DFT results

Measurements on bulk P0.5As0.5 (alloy, Cmce) find a band gap of 0.26 eV (absorption edge from polarised infrared reflection). HSEsol predicts that a sheet of AsP [R-3m] (2 layers) has a calculated band gap of 1.78 eV.
OFR2 gives Ge3Sn5 [I-42m] a calculated band gap of 0.00 eV.
PBEsol gives SnPb2Li4GeS4Se4 [P2] a calculated band gap of 1.57 eV.
r²SCAN+SOC gives the (010) surface of CaAgGe2 [P21/m] (4.2 Å film) a calculated band gap of 0.00 eV.
When bulk MnO2 (β) is measured, the band gap is 0.26 eV (thermal gap from intrinsic conduction, intrinsic conductivity vs temperature). HISS predicts that the gamma-manganese dioxide(001) surface [C2/m] (19.6 Å film) (remark: not the ground state) has a calculated band gap of 2.37 eV.
PBEsol predicts that Zn4CdS4Se [I-4m2] has a calculated band gap of 1.52 eV.
HSE06 gives the (010) surface of TiTe (titanium monotelluride) [Pnma] (11.0 Å film) a calculated band gap of 0.00 eV.
PBEsol gives MnCO3 (manganese carbonate) [P2/c] (remark: not the ground state) a calculated band gap of 1.59 eV.